| crystal | space group | case | functional | remark | average volume per atom [Å³ per atom] | lab value |
|---|---|---|---|---|---|---|
| Ga2AlIn2P4As | Cm | - | PET-OMat-S (machine-learned potential) | - | 23 | - |
| Ba2Au3Sn4As | P-4m2 | - | vdW-DF-cx | - | 26 | - |
| Nb9Ta2 | C2/m | - | DFT-r2SCAN | - | 18 | - |
| ordered Zr0.75Ti0.25O2 | P-43m | +1.2% biaxial strain in the (001) plane | rigid-ion Morse (force field) | - | 11 | - |
| CoIrMnGe | F-43m | - | HSE12s | - | 14 | - |
| Si2C3 | C2/m | -1% uniaxial strain along [100] | DFT-r2SCAN | - | 10 | - |
| ZnCdCs4Ge2 | C2/m | - | MACE-MPA-0 (machine-learned potential) | - | 41 | - |
| Ga2Al2Se3Te3 | P2/m | - | rev-vdW-DF2 | - | 25 | - |
| Hf2GeSiO8 | P-4m2 | +1.5% biaxial strain in the (001) plane | WC | - | 12 | - |
| VZr3CN3 | P4/mmm | - | MS-PBEl | not the ground state | 12 | - |
| Pt2NiAl3 | P-4m2 | at 16 GPa | EAM (force field) | - | 15 | - |
| Co2FeAl | Fm-3m | - | DFT-PBEsol | - | 11 | - |
| B2 rhodium aluminide | - | +1.5% biaxial strain in the (001) plane | AM05 | - | 13 | - |
| Tl4Ga3InSe8 | P3m1 | - | rev-vdW-DF2 | - | 29 | - |
| Pt2NbSSe5 | P3m1 | - | rev-vdW-DF2 | - | 21 | - |
| Hf4MnFe3 | P4/mmm | at 8 GPa | optPBE-vdW | - | 15 | - |
| InPd2Y2 | P4/mbm | - | CHGNet 0.3.0 (machine-learned potential) | - | 23 | - |
| AlMo5Ti4 | P4/mmm | - | DFT-PBEsol | - | 15 | - |
| C10H8N2 | P2_1/c | +2% uniaxial strain along [001] | rVV10 | - | 10 | unstrained C10H8N2 (P21/c): volume = 10.67 Å³/atom (100 K, diffraction) |
| HfAg2Cs2Se4 | C222 | - | SCAN | - | 32 | - |
| KH2PO3S | Cm | +1% biaxial strain in the (001) plane | PET-OMat-S (machine-learned potential) | - | 15 | unstrained KH2PO3S (Cm): volume = 14.40 Å³/atom (293 K, diffraction) |
| BaSb | Fm-3m | - | vdW-DF-cx | - | 42 | - |
| HgPb4SeTe4 | I4/mmm | - | DFT-PBEsol | - | 32 | - |
| C10H2I2O2S2 | P21/c | at 3 GPa | r2SCAN+D4 | - | 14 | C10H2I2O2S2 (P21/c) at ambient pressure: volume = 16.37 Å³/atom (93 K, diffraction) |